DFT results

When Al1 In1 Ni2 Pt2 Ti2 in P-4m2 (under 9 GPa pressure) is calculated with vdW-DF3-opt2, the average volume per atom is 14.0 Å^3/atom.

When Mg1 Pb4 S5 in R-3m is calculated with DFT-PBEsol, the average volume per atom is 24.1 Å^3/atom.

We ran r2SCAN+D3(BJ) on Hg2 I6 Li1 Na1 in Cm and found that its average volume per atom is 37.1 Å^3/atom.

We ran MACE-MPA-0 (machine-learned potential) on A15 Nb3Rh ((111) in-plane biaxial strain of +1%) and found that its average volume per atom is 17.5 Å^3/atom. Experiment gives unstrained Nb3Rh (Pm-3n) a volume of 16.73 Å³/atom (diffraction).

When Cs1 Hf1 Li2 Rb1 Se4 in P2 is calculated with DFT (r2SCAN), the average volume per atom is 31.2 Å^3/atom.

We ran optPBE-vdW on LaZrAu2Ge2 in P-3m1 and found that its average volume per atom is 21.7 Å^3/atom.

We ran hybrid DFT (HSE06) on C2 Sc1 Y3 in R-3m and found that its average volume per atom is 21.7 Å^3/atom.

When MgZrNi4 in F-43m is calculated with DFT (r2SCAN), the average volume per atom is 13.1 Å^3/atom.

When C1 N1 Na1 O1 in R3m (under 2.5 GPa pressure) is calculated with r2SCAN+rVV10, the average volume per atom is 12.5 Å^3/atom. In experiments on C1 N1 Na1 O1 (R3m) at ambient pressure, the volume is 13.93 Å³/atom (diffraction).

We ran r2SCAN+D3(BJ)-ATM on Mg2 Mo1 O8 Sc2 W1 in C2/m (under 10 GPa pressure) (remark: not the ground state) and found that its average volume per atom is 11.0 Å^3/atom.

When Ge8 Pb1 Sn3 in P3m1 ((11-20) in-plane biaxial strain of -2.25%) is calculated with rVV10, the average volume per atom is 28.7 Å^3/atom.

When H6 Li2 Pt1 in Fm-3m ((001) in-plane biaxial strain of +3.6%) is calculated with optB88-vdW, the average volume per atom is 8.8 Å^3/atom.

When Ta2GaC in R-3m is calculated with hybrid DFT (HSE06), the average volume per atom is 14.4 Å^3/atom.

When O5 Ta2 in Cmmm is calculated with r2SCAN+D3(BJ)-ATM, the average volume per atom is 13.7 Å^3/atom. Measurements on O5 Ta2 (Pmmm) find a volume of 12.73 Å³/atom (diffraction).

We ran hybrid DFT (HSE06) on Cl6 Na2 Rb1 Rh1 in R3 and found that its average volume per atom is 27.9 Å^3/atom.

We ran N12 on Ba1 F6 Si1 in Fm-3m and found that its average volume per atom is 19.2 Å^3/atom. Experimentally, Ba1 F6 Si1 (R-3m) has a volume of 13.08 Å³/atom (diffraction).

When Pd1 Pt1 in Pmmn is calculated with vdW-DF-cx, the average volume per atom is 14.8 Å^3/atom.

We ran HSEsol on Al3 Pd1 Ta1 Ti1 in Amm2 and found that its average volume per atom is 15.3 Å^3/atom.

When C1 In2 in P63/mmc is calculated with DFT (r2SCAN), the average volume per atom is 18.9 Å^3/atom.

When Ga3AlAs4 in Amm2 is calculated with GFN1-xTB (tight binding), the average volume per atom is 23.4 Å^3/atom.

When Cl2 Cs2 I2 Mg1 in I4/mmm (uniaxial strain ∥ [100]: -2.25%) is calculated with SCAN+rVV10, the average volume per atom is 35.8 Å^3/atom.

When isoferroplatinum (FePt3) ((001) in-plane biaxial strain of +0.8%) is calculated with PET-OMat-S (machine-learned potential) (remark: not the ground state), the average volume per atom is 15.0 Å^3/atom. In experiments on unstrained FePt3 (Pm-3m), the volume is 14.42 Å³/atom (diffraction).

We ran PET-MAD-S 1.6 (machine-learned potential) on RaIn2H6 in R3m and found that its average volume per atom is 21.8 Å^3/atom.

We ran ωB97X on AgAlS2 in P-4m2 and found that its average volume per atom is 21.6 Å^3/atom. Experimentally, AgAlS2 (P3m1) has a volume of 18.14 Å³/atom (diffraction).

We ran DFT (r2SCAN) on Al3 Ru4 Sn1 in Pmmm and found that its average volume per atom is 14.1 Å^3/atom.

We ran r2SCAN+D3(BJ) on Se4 Sn1 Ti1 in P-3m1 and found that its average volume per atom is 24.2 Å^3/atom.

We ran WC on Ag1 Al1 Se2 in R-3m and found that its average volume per atom is 22.9 Å^3/atom. In the lab, Ag1 Al1 Se2 (I-42d) shows a volume of 23.83 Å³/atom (diffraction).

When Ba3 In2 O6 in I4/mmm ((110) in-plane biaxial strain of -2%) is calculated with BEEF-vdW, the average volume per atom is 17.6 Å^3/atom. As measured, unstrained Ba3 In2 O6 (I4/mmm) has a volume of 17.33 Å³/atom (diffraction).

When As1 P1 Zr4 in Imma is calculated with hybrid DFT (HSE06), the average volume per atom is 19.0 Å^3/atom.

When Hf2 Se6 Ti1 in R-3 ((0001) in-plane biaxial strain of -1.5%) is calculated with r2SCAN+D3(BJ), the average volume per atom is 23.6 Å^3/atom.

When Bi2 O6 Pb1 Ti1 in R3 is calculated with DFT (LDA), the average volume per atom is 14.6 Å^3/atom.

We ran MACE-MPA-0 (machine-learned potential) on Hf1 O6 Zr2 in Cm and found that its average volume per atom is 14.1 Å^3/atom.